Computed values

When YMnSi in P4/nmm, No. 129 is calculated with DFT (r2SCAN), the formation energy is -0.6 eV/atom.
When NiAg5 in Cmmm, No. 65 is calculated with DFT (r2SCAN), the calculated band gap is 0.0 eV.
When Mg4LaY in F-43m, No. 216 is calculated with hybrid DFT (HSE06) (remark: without LO-TO splitting), the highest zone-center phonon is 311 cm-1.
We ran DFT-PBEsol on Al3GaP3As in Pmm2, No. 25 (remark: without LO-TO splitting) and found that its highest zone-center phonon is 440 cm-1.
We ran DFT-PBEsol on TaRh in P4/mmm, No. 123 and found that its lowest optical phonon at the zone centre (negative if imaginary) is 139.1 cm⁻¹, its resistivity from phonons at 300 K (in the basal plane) is 13.18 μΩ cm, its resistivity from phonons at 300 K (along c) is 11.55 μΩ cm, its electron-phonon coupling constant λ is 0.657 and its electrons' mean free path at 300 K is 6.131 nm.
We ran DD-RSH-CAM on KZrNO5 in C2/c and found that its calculated smallest direct gap is 6.373 eV.
When MgNi3Ag2 in P-3m1, No. 164 is calculated with SCAN, the calculated band gap is 0.0 eV.
When ScZn2 in Cmmm is calculated with DFT-PBEsol, the formation energy is -0.4 eV/atom.
When Zn4SSeTe2 in Cm, No. 8 (+3% strain along the [010] axis, no transverse cell relaxation) is calculated with hybrid DFT (HSE06) (remark: without LO-TO splitting), the highest zone-center phonon is 285 cm-1.
We ran DFT (r2SCAN) on Ag2HgGeS2Te2 in C2, No. 5 and found that its shortest distance from Te to its first shell of neighbours is 2.619 Å and its longest distance from Te to its first shell of neighbours is 2.831 Å.
When AlBAs2 in P-4m2, No. 115 (+1.5% (001) biaxial strain, out-of-plane dimension fixed) is calculated with optB88-vdW, the calculated band gap is 0.8 eV.
We ran BEEF-vdW on SnSb2Te4 in R-3m, No. 166 (+2.4% (0001) biaxial strain, out-of-plane dimension fixed) (remark: without LO-TO splitting) and found that its highest zone-center phonon is 147 cm-1. Measurements on unstrained SnSb2Te4 (rhombohedral septuple-layer, R-3m) find a highest zone-centre phonon of 162.4 cm⁻¹ (single crystal, 300 K, Raman).
We ran DFT-PBEsol on Ta2NbV2 in Amm2 and found that its volume is 16 Å³/atom.
When Rb2AgCuTe2 in P-6m2 is calculated with DFT (r2SCAN), the density is 5.012 g/cm³, the mean distance to the nearest neighbour is 3.045 Å, the lattice constant a is 4.661 Å, the lattice constant c is 10.52 Å and the mean distance from the Rb site to its 12 nearest neighbours is 3.763 Å.
We ran PBEsol+D3(BJ) on RbPN2 in Fd-3m, No. 227 (remark: doubtful: it includes the strain energy of another functional's geometry) and found that its formation energy is -0.7 eV/atom.
When Fe2Co4AlGaC2 in I4/mmm is calculated with DFT-PBEsol (remark: doubtful: the cell and its end members may not have kept one structure), the energy of mixing from FeCo2AlC and FeCo2GaC in the P4/mmm structure is 1.447 meV/atom.
When ScIn2Al in I-4m2, No. 119 is calculated with DFT-PBEsol, the volume is 21 Å³/atom.
We ran rVV10 on Sn3TeS2Se3 in P3m1, No. 156 (in the unit cell of Pt3TeS2Se3) and found that its lowest optical phonon at the zone centre (negative if imaginary) is 44.20 cm⁻¹.
We ran PET-OMAD-S (machine-learned potential) on GaAlN2 in R-3m, No. 166 and found that its volume is 9 Å³/atom.
When 2H delafossite YCuO2 (biaxial ε∥ = -1%, (0001) plane) is calculated with DFT-PBEsol, the static dielectric constant is 11.
When ScNaTe2 in P-3m1, No. 164 is calculated with DFT-PBEsol (remark: doubtful: two programs disagree under PBEsol), the lattice thermal conductivity along the c axis at 300 K is 1.555 W/(m K).
When LiKHgTe in F-43m is calculated with DSH, the calculated smallest direct gap is 1.735 eV.
When VPd in Pmma is calculated with MACE-MPA-0 (machine-learned potential), the shear modulus (Hill average) is 47.52 GPa, the Young's modulus (Hill average) is 129.2 GPa, the Poisson's ratio (Hill average) is 0.360, the longitudinal speed of sound in a polycrystal is 4.867 km/s, the transverse speed of sound in a polycrystal is 2.278 km/s and the elastic Debye temperature is 314.8 K.
We ran optB88-vdW on TiAl3-type Pd3In and found that its density of states within about 0.2 eV of the Fermi level is 0.392 states/eV per atom and its mean Fermi velocity is 6.683 10⁵ m/s.
When CdI2-type GeI2 in P-3m1 (-0.75% biaxial strain in the (0001) plane) is calculated with r2SCAN+rVV10, the strain normal to the (0001) plane is 0.545 %.
When Hf2AlN MAX phase in P63/mmc, No. 194 is calculated with hybrid DFT (HSE06) (remark: doubtful: it includes the strain energy of another functional's geometry), the formation energy is -1.1 eV/atom.
When ZnInGaTe2Se2 in C2, No. 5 is calculated with PBEsol+U+D3(BJ)-ATM, the longitudinal speed of sound in a polycrystal is 3.413 km/s, the transverse speed of sound in a polycrystal is 1.893 km/s and the elastic Debye temperature is 209.4 K.
We ran hybrid DFT (HSE06) on Na2MgTiSe4 in I-4 (at 1 GPa) and found that its calculated band gap is 2.9 eV.
We ran DFT (r2SCAN) on VGeP in P4/nmm, No. 129 and found that its density of states within about 0.2 eV of the Fermi level is 0.275 states/eV per atom.
We ran OFR2 on BP (boron phosphide) in R-3m, No. 166 and found that its calculated smallest direct gap is 2.534 eV. Measurements on BP (F-43m) find a smallest direct gap of 4.25 eV (film, photo- and electroreflectance).
When AgCdSbO4 in I-4, No. 82 (in the unit cell of AgZnSbO4) is calculated with hybrid DFT (HSE06), the calculated smallest direct gap is 1.956 eV.
When Pt5NiSi3 in Amm2, No. 38 is calculated with hybrid DFT (HSE06), the density of states within about 0.2 eV of the Fermi level is 0.161 states/eV per atom.